{"compound": "Ti₂MoCo", "space_group": "P4/mmm", "method": "PBEsol", "mean atomic volume [Å³ per atom]": 14.0}
{"compound": "anatase TiO₂", "space_group": "I4₁/amd", "system": "-0.75% [001] uniaxial strain", "method": "Buckingham (force field)", "mean atomic volume [Å³ per atom]": 11.3, "measured": "unstrained TiO2 (I41/amd): volume = 11.36 Å³/atom (diffraction)"}
{"compound": "AuCuSn₂", "space_group": "Imm2", "system": "biaxial ε∥ = +2%, (010) plane", "method": "PBEsol", "unit-cell edge length a [Å]": 4.311, "b [Å]": 20.84, "lattice parameter c [Å]": 7.496, "mass per unit volume [g/cm^3]": 9.822, "mean nearest-neighbour distance [Å]": 2.645, "minimum first-shell distance around Au [Å]": 2.594}
{"compound": "SrTiO₂Se", "space_group": "Pmm2", "system": "under an applied pressure of 2.5 GPa", "method": "PET-OMat-S (machine-learned potential)", "mean atomic volume [Å³ per atom]": 17.5}